Computed values

1. AlSb in P4₂/mnm: r²SCAN+rVV10 energy above hull (E_hull) 84 meV per atom, E_coh per atom 3.42 eV atom⁻¹, theoretical density 4.03 g/cc, formation enthalpy with spin-orbit coupling -0.152 eV atom⁻¹ [lab value: AlSb (F-43m): cohesive energy = 160 kcal/mol, formation enthalpy = -50.4 kJ/mol; AlSb (zincblende, F-43m): density = 4.29 g/cm³ (300 K)]
2. Ce₃ZnAlS₇ in P6₃: r2SCAN meta-GGA Al quadrupolar coupling constant CQ (absolute value) 1.31 MHz, highest nuclear quadrupole resonance frequency of aluminum 0.394 MHz
3. ScMnGe in Pnma: r2SCAN meta-GGA average Bader volume per Sc atom 11.7 Å3, average Bader volume per Mn atom 15.6 Å3, average Bader volume per Ge atom 25.0 Å3
4. K2TlPaF8 in I-4m2: r2SCAN meta-GGA ΔE(VB1–VB2) 1.61 eV
5. ScTiO in P4/nmm: r2SCAN meta-GGA DOS at the Fermi level 0.61 per eV per atom
6. K₄BaSi₃O₉ in Ama2: r2SCAN meta-GGA electron occupation of the 2p subshell per oxygen atom 5.3, mean energy of the filled oxygen 2p states measured from the valence band edge -1.93 eV
7. LiMnP₃O₉ in P2₁2₁2₁: r²SCAN+U energy above hull (E_hull) 0.0 meV per atom, theoretical density 3.09 g/cc
8. Sc₃P₂S in Immm: r2SCAN meta-GGA G-modulus 74.4 GPa, modulus of elasticity in tension 180 GPa, Poisson coefficient 0.21, theoretical density 3.44 g/cc, inverse volume compressibility 104 GPa, universal anisotropic index 0.29
9. Cu₂AuSi in Pmmm: r2SCAN meta-GGA theoretical band gap including spin-orbit coupling 0.00 eV
10. HfNbAs2Te2 in Imm2: r2SCAN meta-GGA plasma frequency 3.65 eV, rms electron group velocity at EF 5.30 ×10⁵ m/s, ρ0λ product 23.0 ×10⁻¹⁶ Ω m², ħω_p,min 2.27 eV, max. plasma freq. 5.26 eV, figure of merit ρλ along the optimal transport axis 13.8 ×10⁻¹⁶ Ω m²
11. NaCm(SO4)2 in P-1: r2SCAN meta-GGA ΔEf -2.19 eV atom⁻¹
12. CrTiNbO₆ in P4₂nm: r²SCAN+U shifted to the HSE06 gap static refractive index n(0) 2.36, electronic contribution to the dielectric constant 5.55, refractive index at a wavelength of 589 nm 2.46, birefringence Δn at long wavelengths 0.148, Δn at 589 nm 0.160, Abbe number 18
13. K₂LaPuS₄ in P2/m: r²SCAN+rVV10 magnetic moment 0.62 Bohr magnetons per atom
14. V₆GaSn in Pm3̄: r2SCAN meta-GGA relative change in magnetic moment per unit volumetric strain, (dM/M)/(dV/V) 2.57, inverse volume compressibility 125 GPa
15. Cu₂ZnSi in R3̄m: r2SCAN meta-GGA elastic constant C11 171 GPa, elastic constant C12 125 GPa, elastic constant C13 81.7 GPa, elastic constant C33 291 GPa, elastic constant C44 48.4 GPa, elastic constant C14 1.0 GPa
16. C₄H₁₄Cl₄N₂Pd in P2₁/c: r²SCAN+rVV10 electron effective mass at 6° from the c axis 1.4 m0, b-axis electron effective mass 1.4 m0, electron effective mass m* along a direction tilted 6° from the reciprocal axis a* 4.4 m0